First-principles data

Calculations on Nd2V2O4(SeO3)4·H2O [C2/c] with DFT-r2SCAN yield a static dielectric constant of 10.1. With PBEsol against the same structure, we obtain for NaZnP [P4/nmm] (compare: structure) an energy in PBEsol above the lower structure in its try's report of 2 meV per atom. With DFT-r2SCAN, we obtain for Na3SbO3 [I-43m] a density-of-states mass of the electrons of 13.04 mₑ, an electron mass in the lightest direction of 6.19 mₑ, an electron mass in the heaviest direction of 6.19 mₑ, an electrons' distance to the next band at their edge of 0.12 eV, a density-of-states mass of the holes of 18.60 mₑ and a hole mass in the lightest direction of 6.62 mₑ. Calculations on antimony arsenide [Fm-3m] with r2SCAN+rVV10 yield a share of sunlight that a flat surface absorbs of 7 %, a plasmonic quality −ε1/ε2 at 633 nm of 3.49, a reflectance at 633 nm of 93 %, a transmittance of daylight through a film 10 nm thick of 13 %, a contrast of the reflectance between polarisations at 633 nm of 0 points and a mean ε2 of the transitions between bands from 800 to 2500 nm of 140.3. With PBEsol with the coupling to phonons, we obtain for HfTe [P4/nmm] a Sommerfeld coefficient γ of 4.74 mJ/(mol K²). Calculations on Hg5Sn3 [Cmcm] with DFT-r2SCAN yield a volume of 30.4 Å³/atom. With DFT-r2SCAN, we obtain for NaSb(BO3)2 [R-3] a formation energy of -2.21 eV/atom. Calculations on LiSbTeO6 [R3] with vdW-DF-cx yield a density of 4.98 g/cm³. Calculations on LuCuHgSe3 [P63mc] with DFT-PBE yield a volume of 25.3 Å³/atom. Calculations on LaRe4Ge2 [Cmmm] with DFT-r2SCAN yield a volume of 18.2 Å³/atom. With DFT-r2SCAN, we obtain for Na2As2SeS3 [P1] a calculated band gap of 1.55 eV. With r2SCAN with spin-orbit coupling, we obtain for Be3ZnPo4 [R3m] a spin splitting at the valence edge in r2SCAN of 0.000 meV, a Rashba coefficient of the valence edge in r2SCAN of 0.00 eV Å, a spin splitting at the conduction edge in r2SCAN of 2 meV, a Rashba coefficient of the conduction edge in r2SCAN of 0.42 eV Å and a share of the conduction edge's spins on one axis in r2SCAN of 50 %. With DFT-r2SCAN, we obtain for Ca3GeS4 [R3m] an electron effective mass of 0.27 m_e. Calculations on Li3YAs2 [P-3m1] with DFT-r2SCAN yield a formation energy of -1.16 eV/atom. With DFT-r2SCAN, we obtain for KCdAs3O6 [P3] a calculated least direct gap of 2.72 eV. Calculations on Li2InGe [Fm-3m] with DFT-r2SCAN yield a density of 4.88 g/cm³, an energy above competing phases of 93 meV/atom, a cohesive energy of 2.62 eV/atom and a states at Fermi level of 0.19 per eV per atom. With G0W0 with spin-orbit coupling, we obtain for PbFCl-type lead fluoroiodide a calculated band gap of 3.04 eV. With r2SCAN+rVV10, we obtain for SrAg4Sb2 [R-3m] a magnetic moment of 0.00 μB/atom. With r2SCAN+rVV10 with independent particles and HSE06's gap, at long wavelengths, we obtain for Cd2(BF4)As [P212121] a long-wave birefringence by independent particles of 0.136 and a long-wave refractive index by independent particles of 2.01. With DFT-PBEsol, we obtain for Mg5Hg3Sb [P63/mcm] (wavelength: 300, thickness: 10) a least plasma energy over polarisations of 4.37 eV, a ratio of the second-greatest to the greatest of the three principal plasma energies of 0.75, a reflectance at 300 nm of 78 %, a plasmonic quality −ε1/ε2 at 300 nm of 2.44, a lightness L* of 92 and a redness a* of -1. Calculations on LiBe4 [P-3m1] with DFT-PBEsol yield a volume of 8.8 Å³/atom. Calculations on Zr2HgC [P63/mmc] with DFT-PBEsol yield a magnetic moment of 0.00 μB/atom. With DFT-r2SCAN, we obtain for rubidium aluminate [I-42d] an electronic permittivity of 2.71, a lowest optical vibration of 65 cm⁻¹, a highest vibration at Γ, with the longitudinal shift of 941 cm⁻¹ and a width of negative permittivity between 770 and 1250 cm⁻¹ of 66 cm⁻¹. Calculations on Ni3InPbS2 [R-3m] with DFT-r2SCAN yield a density of 7.79 g/cm³, an energy above competing phases of 17 meV/atom, a cohesive energy of 4.00 eV/atom and a states at Fermi level of 0.37 per eV per atom. With DFT-PBEsol, we obtain for ThPt2B2C [I4/mmm] a coherence length without defects of 42 nm, a product of λ and the phonons' mean square energy of 1089 meV², a spread of the superconducting gap over the Fermi surface of 72 %, a London penetration depth without defects of 55 nm and a logarithmic mean energy of the phonons that couple of 19.5 meV. With anisotropic Eliashberg theory in r2SCAN, we obtain for KOs2O6 [Fm-3m] a superconducting temperature by anisotropic Eliashberg theory in r2SCAN of 0.0 K. Experiment gives KOs2O6 (Fd-3m) a superconducting temperature of 9.6 K (by heat-relaxation calorimetry, on a single crystal). Calculations on Tl2Cu2Se3 [I4/mmm] with DFT-PBEsol yield a logarithmic mean energy of the phonons that couple of 7.6 meV, a London penetration depth without defects of 68 nm, a coherence length without defects of 361 nm, a spread of the superconducting gap over the Fermi surface of 77 % and a product of λ and the phonons' mean square energy of 70 meV². With DFT-r2SCAN, we obtain for LiNbRhAl [P4/nmm] a magnetic moment of 0.00 μB/atom. With DFT-r2SCAN, we obtain for BaCaRh2H6 [P4mm] a phonon-limited resistivity at 300 K along the best direction in r2SCAN of 2.31 μΩ cm, a ratio of the highest to the lowest resistivity by direction in r2SCAN of 20.11, a phonon-limited resistivity at 77 K by Ziman's formula in r2SCAN of 0.35 μΩ cm, a rise of the phonon-limited resistivity with temperature at 300 K of 0.667 % per K, a Drude lifetime of the electrons at 300 K in r2SCAN of 64.9 fs and a plasma energy in r2SCAN of 4.72 eV. With DFT-r2SCAN, we obtain for ZrNiSi [Pnma] a formation energy of -0.94 eV/atom. Calculations on Mg3Sb [I4/mmm] with DFT-r2SCAN yield a density of 3.57 g/cm³, an energy above competing phases of 154 meV/atom and a states at Fermi level of 0.35 per eV per atom. Calculations on ordered PdIn0.5Al0.5 [Fm-3m] with r2SCAN, from the optical spectrum yield a plasma energy of the free electrons of 8.24 eV.